First-principles data

According to r2SCAN, hexagonal nickel monotelluride (ε_biax = +0.5% in the (0001) plane) has a mean atomic volume of 18.4 Å³ per atom. Measurements on unstrained NiTe (P63/mmc) find a volume of 18.15 Å³/atom (diffraction).
At the LDA level, Hf₂TiNb₃N₆ in No. 156 shows a mean atomic volume of 10.4 Å³ per atom.
According to PBE, NaCuCl₂ in No. 123 has a mean atomic volume of 19.5 Å³ per atom.
At the rVV10 level, B2NAs in P-4m2 (-1% uniaxial strain along [001]) shows a mean atomic volume of 9.9 Å³ per atom.
At the rigid-ion Morse (force field) level, titania(B) in No. 12 (ε_biax = +1.5% in the (100) plane) (remark: doubtful: it relaxed to a cell whose proportions differ from the given one's by over 8%) shows a mean atomic volume of 12.3 Å³ per atom. Experimentally, unstrained TiO2 (P42/mnm) has a volume of 10.41 Å³/atom (diffraction).
At the PET-OMat-S (machine-learned potential) level, LuYAl₂O₆ in No. 123 (under an applied pressure of 6 GPa) shows a mean atomic volume of 9.8 Å³ per atom.
According to PBEsol, Ti₄AlN₃ MAX phase (ε_biax = +3% in the (0001) plane) has a mean atomic volume of 11.5 Å³ per atom. When unstrained Ti4AlN3 (P63/mmc) is measured, the volume is 11.33 Å³/atom (diffraction).
At the GFN1-xTB (tight binding) level, AlGa₂As₃ in No. 156 shows a mean atomic volume of 23.2 Å³ per atom.
At the PET-MAD-S 1.6 (machine-learned potential) level, MgPb₂S₂Se in No. 71 shows a mean atomic volume of 24.6 Å³ per atom.
At the PBEsol level, Li₂CdPd in No. 225 shows a mean atomic volume of 14.6 Å³ per atom.
At the SCAN level, AuCuSn₂ in No. 12 shows a mean atomic volume of 20.2 Å³ per atom.
At the AM05 level, GeSn₂N₄ in No. 11 (-2% strain applied along the [001] axis) shows a mean atomic volume of 15.4 Å³ per atom.
At the r2SCAN level, YAl3 in Fm-3m shows a mean atomic volume of 19.8 Å³ per atom.
According to PBEsol, W2V3C5 in I-4m2 has a mean atomic volume of 11.8 Å³ per atom.
At the r2SCAN level, MoNb₅CN₅ in No. 156 (under an applied pressure of 8 GPa) shows a mean atomic volume of 10.5 Å³ per atom.
According to PET-OMat-S+D3(BJ) (machine-learned potential), In₈Te₄Se₃S in No. 156 has a mean atomic volume of 31.8 Å³ per atom.
At the SevenNet-0 (machine-learned potential) level, cubic double perovskite Ba₂BiSbO₆ shows a mean atomic volume of 16.3 Å³ per atom. Measurements on it find a volume of 15.79 Å³/atom (diffraction).
According to SevenNet-l3i5 (machine-learned potential), ScBN2 in P3m1 has a mean atomic volume of 10.1 Å³ per atom.
According to MACE-MPA-0 (machine-learned potential), Li₅VP₂O₉ in No. 140 (ε_biax = -0.5% in the (100) plane) has a mean atomic volume of 10.3 Å³ per atom.
According to PBE, Ta₂Si₃C₅ in No. 156 (+1.5% strain applied along the [0001] axis) has a mean atomic volume of 12.1 Å³ per atom.
At the rev-vdW-DF2 level, CdWMoO₆ in No. 113 shows a mean atomic volume of 12.4 Å³ per atom.
At the CHGNet 0.3.0 (machine-learned potential) level, Ga₂AsSb in No. 25 shows a mean atomic volume of 26.6 Å³ per atom.
According to PBE, MgZnO₂ in No. 123 has a mean atomic volume of 9.9 Å³ per atom.
According to PBE, NaLiNb₂O₆ in No. 146 (ε_biax = +1% in the (0001) plane) has a mean atomic volume of 11.9 Å³ per atom.
At the PET-OMAD-S (machine-learned potential) level, TiNbCu₆ in No. 25 shows a mean atomic volume of 12.7 Å³ per atom.
At the r2SCAN+rVV10 level, WMo7Ir5Pt3 in Pm (-1% uniaxial strain along [001]) shows a mean atomic volume of 14.8 Å³ per atom.
At the PBE+D3(BJ) level, W₂Mo₂S₇Se in No. 8 (+1% strain applied along the [001] axis) shows a mean atomic volume of 17.8 Å³ per atom.
At the PBE level, Mg₂PrFeIn₂ in No. 189 shows a mean atomic volume of 22.6 Å³ per atom.
At the LDA level, BiNbC₂ in No. 186 (under an applied pressure of 2 GPa) shows a mean atomic volume of 17.7 Å³ per atom.
According to PET-OMAD-S (machine-learned potential), YInSc5N7 in Cm has a mean atomic volume of 11.8 Å³ per atom.
According to SevenNet-0 (machine-learned potential), anhydrite (calcium sulphate) has a mean atomic volume of 13.2 Å³ per atom. Experiment gives CaSO4 (Cmcm) a volume of 12.73 Å³/atom (diffraction).
According to PBEsol, Ga5BN4P2 in P3m1 has a mean atomic volume of 12.7 Å³ per atom.